DFT results

We ran r2SCAN+D3(BJ) on ordered EuGa0.5Al0.5 (space group R3m, #160) (remark: doubtful: it relaxed to a cell whose proportions differ from the given one's by over 8%) and found that its electronic DOS in a window of about ±0.2 eV centered on the Fermi energy is 1.004 states/eV per atom, its mean carrier speed at the Fermi energy is 2.087 10⁵ m/s, its spin polarization P close to the Fermi level is 60.59 %, its G_H is 20.80 GPa, its Hill Young's modulus E_H is 50.09 GPa and its C11 is 86.62 GPa.
When BeCd3S2Se2 (space group R3m) (-0.5% biaxial strain in the (10-10) plane) is calculated with DFT-PBEsol, the lowest optical-branch frequency at the BZ center (negative for an imaginary mode) is 27.77 cm⁻¹.
As measured, unstrained CdO (Fm-3m) has a volume of 12.94 Å³/atom (diffraction). We ran DFT-HSE06 on rock-salt CdO (-1.5% (110) biaxial strain) and found that its volume per atom is 12.8 A^3/atom.
We ran DFT-r2SCAN on CrMgTi2 (space group P4/mmm, #123) and found that its lowest optical-branch frequency at the BZ center (negative for an imaginary mode) is 109.7 cm⁻¹.
We ran CHGNet 0.3.0 (machine-learned potential) on VRuO4 (space group Cmmm) (remark: doubtful: it relaxed to a cell whose proportions differ from the given one's by over 8%) and found that its G_H is 47.03 GPa, its Hill Young's modulus E_H is 129.8 GPa, its ν (Hill average) is 0.380, its longitudinal wave velocity of the polycrystalline aggregate is 6.578 km/s, its S-wave velocity of the polycrystalline material is 2.895 km/s and its Debye temperature from elastic constants is 442.2 K.
When Co2NiSn3 (space group C2/m) is calculated with DFT (LDA) (remark: doubtful: it includes the strain energy of another functional's geometry), the ΔE_f is 0.17 eV atom⁻¹.
When CdMg2O4Zn (space group R-3m, #166) (+1% [0001] uniaxial strain) is calculated with DFT-r2SCAN, the strain energy is 0.845 meV/atom and the tension-positive uniaxial stress is 2.751 GPa.
We ran DFT-r2SCAN on Ag2MgSiTe4 (space group I-42m) and found that its lowest optical-branch frequency at the BZ center (negative for an imaginary mode) is 34.41 cm⁻¹.
We ran DFT-PBEsol on GaNb2P (space group R-3m, #166) and found that its electronic DOS in a window of about ±0.2 eV centered on the Fermi energy is 0.578 states/eV per atom, its mean carrier speed at the Fermi energy is 4.224 10⁵ m/s, its G_H is 63.74 GPa, its Hill Young's modulus E_H is 167.6 GPa, its C11 is 243.8 GPa and its C12 is 105.0 GPa.
We ran revPBE0 on Cd4HgSe6Zn (space group P1, #1) and found that its computed E_g is 1.98 eV.
In the lab, Li (P63/mmc) shows a volume of 21.34 Å³/atom (78 K, diffraction). When hcp Li is calculated with PET-OMAD-S (machine-learned potential), the volume per atom is 20.3 A^3/atom.
We ran PBEsol+DMFT on CoCuAg8 (space group Cmmm) (remark: not the ground state) and found that its maximum long-time d-shell magnetic moment in the paramagnetic phase is 1.850 μB and its maximum equal-time d-shell moment is 1.946 μB.
When Ag2GeS3 (Cmc21) is measured, the band gap is 2.04 eV (powder, UV-vis diffuse reflectance). We ran mBJ on Ag2GeS3 (space group Cmc2_1, #36) and found that its computed E_g is 1.41 eV.
When CdCuO2 (space group I-42d, #122) is calculated with DFT-PBEsol, the electronic DOS in a window of about ±0.2 eV centered on the Fermi energy is 0.533 states/eV per atom, the spin polarization P close to the Fermi level is -41.64 % and the largest local magnetic moment (spin contribution) is 0.541 μB.
When Ni3Pd (space group Fmmm) is calculated with DFT-HSE06, the computed E_g is 0.00 eV.
When CuScY (space group I4mm, #107) is calculated with DFT-PBEsol, the C13 is 47.45 GPa, the C33 is 96.26 GPa, the C44 is 36.22 GPa, the intraband plasma frequency ω_p (isotropic average) is 2.789 eV, the ħω_p,ab is 3.288 eV and the Drude ħω_p (c-axis component) is 1.311 eV.
Experiment gives unstrained LaNbO4 (C2/c) a refractive index of 2.105 (at 589 nm, middle principal value). We ran HSE06+BSE on fergusonite LaNbO4 (space group C2/c, #15) (+2% (010) biaxial strain) (remark: doubtful) and found that its binding energy E_b of the lowest-energy direct exciton is 0.644 eV, its E_opt (first bright exciton) is 4.719 eV and its BSE refractive index at 589 nm is 2.190.
When GeK6PbSe6 (space group Cm, #8) is calculated with DFT-r2SCAN, the highest zone-center phonon frequency of the computed cell is 292.4 cm⁻¹ and the K3GeSe3–K3PbSe3 mixing energy (C2/m endmembers as reference) is -3.342 meV/atom.
We ran HSE06+BSE on Ca2LaO6Ta (space group C2/m, #12) (remark: doubtful) and found that its binding energy E_b of the lowest-energy direct exciton is 0.590 eV and its BSE refractive index at 589 nm is 2.173.
We ran DFT-PBEsol on Pb2PdPt2 (space group R-3m, #166) and found that its ΔE_f is -0.11 eV atom⁻¹.
We ran DFT-PBEsol on AlGa3NSb3 (space group Cm, #8) and found that its lowest optical-branch frequency at the BZ center (negative for an imaginary mode) is -67.78 cm⁻¹.
We ran DFT-HSE06 on AuIn (space group I4_1/amd, #141) and found that its lowest optical-branch frequency at the BZ center (negative for an imaginary mode) is 35.54 cm⁻¹.
We ran SevenNet-0 (machine-learned potential) on Zr2TiVN4 (space group I4/mmm) (remark: not the ground state) and found that its lowest optical-branch frequency at the BZ center (negative for an imaginary mode) is 110.1 cm⁻¹.
When PbSi5Sn2 (space group Cmm2, #35) is calculated with MS0, the ΔE_f is 0.27 eV atom⁻¹.